Calculated properties

## lanthanum nitride La2N in P4/mmm, with the lattice vectors of La2O
HSE results
average DOS within approximately ±0.2 eV of the Fermi level: 0.557 states/eV per atom
mean Fermi velocity ⟨v_F⟩: 6.037 10⁵ m/s

## Co4CuAgAl2 in Cmmm, +4.5% biaxial strain in the (001) plane, other dimensions held
r²SCAN results
lowest optical-branch frequency at the BZ center (negative for an imaginary mode): 78.28 cm⁻¹

## Ge2S3Se in Pm, -2% biaxial strain in the (100) plane
HSE results
theoretical minimum direct band gap: 0.844 eV

## hafnium tantalum vanadium carbide HfTa2V3C6 in P4/mmm
PET-MAD-S 1.6 (machine-learned potential) results
c44: 103.4 GPa
ν_H: 0.251
polycrystalline longitudinal sound velocity: 6.706 km s⁻¹
speed of sound (shear waves, polycrystal): 3.868 km s⁻¹
θ_D from elastic constants: 585.7 K

## Au-Ag compound Au2Ag3 in C2/m
DFT-LDA results
cell volume per atom: 16 Å³/atom

## Ga3Al5As4P4 in R3m
GGA-PBEsol results
remark: doubtful
ε_s: 12

## CdSn4S5 in I4
r²SCAN results
formation energy from the elements: -0.5 eV atom⁻¹

## lanthanum lutetium aluminum oxide La2LuAlO6 in R-3
GGA-PBEsol results
remark: doubtful
CBM effective mass: 3.16 m₀

## CNNb2Ta2 in P3m1
r²SCAN results
remark: without LO-TO splitting
highest phonon wavenumber at q = 0 (without LO–TO splitting): 634 cm⁻¹

## CaNi3 in R-3m
HSE results
remark: without LO-TO splitting
highest phonon wavenumber at q = 0 (without LO–TO splitting): 241 cm⁻¹

## As4Ga5N in I-4m2
r2SCAN+D4+SOC results
hole conductivity effective mass (directional harmonic mean): 0.085 m₀

## Ga4SeTe5 in Cm
r2SCAN+D3(BJ) results
cell volume per atom: 31 Å³/atom

## Fe2CrCSn in P4/mmm, -1.5% uniaxial strain along [001]
r²SCAN results
theoretical E_gap: 0.0 eV

## W-Pt-Cu compound WPt2Cu in Pmmm
GGA-PBEsol results
average DOS within approximately ±0.2 eV of the Fermi level: 0.642 states/eV per atom
mean Fermi velocity ⟨v_F⟩: 4.968 10⁵ m/s
VRH shear modulus G: 118.5 GPa
polycrystalline Young's modulus (Hill): 311.2 GPa
directionally averaged bare plasma frequency: 6.121 eV
direction-averaged ρλ: 8.002 10⁻¹⁶ Ω m²

## LuN2OTa in Pmc2_1
HSE results
theoretical E_gap: 2.5 eV

## HfP2 in P4/nmm
r²SCAN results
density ρ: 8.092 g cm⁻³
average nearest-neighbor distance: 2.614 Å
unit-cell parameter a: 3.541 Å
c-axis lattice parameter: 7.869 Å
average distance from the P site to its first coordination shell: 2.648 Å
experiment: HfP2 (Pnma): density = 8.165 g/cm³ (X-ray)

## AsB2P in I-42d, uniaxial strain ε = -4.5% along [110]
PBEsol+D3 results
E_strained − E_unstrained: 30.69 meV per atom
uniaxial stress (tension positive): -17.87 GPa

## SrSnO3 in R-3
PET-OMAD-S (machine-learned potential) results
lowest optical-branch frequency at the BZ center (negative for an imaginary mode): 126.6 cm⁻¹
direction-averaged lattice contribution to the thermal conductivity at 300 K: 7.009 W/m-K
lattice contribution to the thermal conductivity normal to the c axis at 300 K: 7.560 W/m-K
c-axis lattice thermal conductivity at 300 K: 5.906 W/m-K
directionally averaged lattice thermal conductivity at 300 K without isotope scattering: 7.063 W/m-K
experiment: SrSnO3 (Pnma): thermal conductivity = 4.5 W/(m K) (polycrystal, 295 K)

## CdGaAsS in R3m
GGA-PBEsol results
remark: without LO-TO splitting
highest phonon wavenumber at q = 0 (without LO–TO splitting): 309 cm⁻¹

## Ni-Ag compound Ni2Ag3 in R-3m
HSE12s results
remark: doubtful: the run may have ended in a false, metastable or unconverged electronic or spin state
theoretical E_gap: 0.0 eV

## NiSc2S4 in C2/m
r2SCAN+rVV10 results
remark: not the ground state
net spin moment: 0.0 μ_B/atom

## barium nickel zinc arsenide BaNiZnAs2 in I-4m2
MS-B86bl results
theoretical E_gap: 0.0 eV

## Ba2SrSc in P4mm
PET-MAD-S 1.6 (machine-learned potential) results
remark: without LO-TO splitting
highest phonon wavenumber at q = 0 (without LO–TO splitting): 143 cm⁻¹

## GaAl3N4 in P3m1
HSE results
cell volume per atom: 11 Å³/atom